Computed values

## Pb3SnSeTe3 (space group P4/mmm), +1% biaxial strain in the (001) plane
r2SCAN results
remark: without LO-TO splitting
ω_max(Γ): 120 1/cm

## ZrPt3B (space group Pm-3m)
optB88-vdW results
remark: without LO-TO splitting
ω_max(Γ): 447 1/cm

## TiHfSb (space group I4mm)
PBEsol results
remark: without LO-TO splitting
ω_max(Γ): 211 1/cm

## LaPdSi (space group I41md), +2.25% uniaxial strain along [110]
PBEsol results
remark: without LO-TO splitting
ω_max(Γ): 321 1/cm

## Ba2OTe (space group P4/nmm)
PET-OMAD-S (machine-learned potential) results
remark: without LO-TO splitting
ω_max(Γ): 383 1/cm

## Mn2FeGe (space group F-43m)
MACE-MPA-0 (machine-learned potential) results
remark: without LO-TO splitting
ω_max(Γ): 225 1/cm

## PdNiGe (space group P4/nmm), -1.5% biaxial strain in the (110) plane
PBEsol results
remark: without LO-TO splitting
ω_max(Γ): 318 1/cm

## P2Te5 (space group C2/m), on the lattice of As2Te5
r²SCAN+D3(BJ) results
remark: without LO-TO splitting
ω_max(Γ): 285 1/cm

## In2Ga2S3Se (space group Cm), +2% biaxial strain in the (100) plane
HSE06+D3(BJ) results
remark: without LO-TO splitting
ω_max(Γ): 339 1/cm

## ScPtPdIn (space group F-43m)
r2SCAN results
remark: without LO-TO splitting
ω_max(Γ): 216 1/cm

## Ga3AlP4 (space group Pmm2)
r2SCAN results
remark: without LO-TO splitting
ω_max(Γ): 448 1/cm

## Pb2CdSnTe4 (space group R-3m)
LDA results
remark: without LO-TO splitting
ω_max(Γ): 133 1/cm

## CuPt3 (space group Pmmm)
r2SCAN results
remark: without LO-TO splitting
ω_max(Γ): 193 1/cm

## In2GaAl2N5 (space group I-4m2)
PET-MAD-S 1.6 (machine-learned potential) results
remark: without LO-TO splitting
ω_max(Γ): 740 1/cm

## orthorhombic ZnGeN2 (space group Pna2_1), +1% uniaxial strain along [100]
PBEsol results
remark: without LO-TO splitting
ω_max(Γ): 758 1/cm
experiment: unstrained ZnGeN2 (Pna21): highest zone-centre phonon 785.9 cm⁻¹ (single crystal, polarized micro-Raman)

## Sr2PdCu (space group R3m)
HSE06 results
remark: without LO-TO splitting
ω_max(Γ): 184 1/cm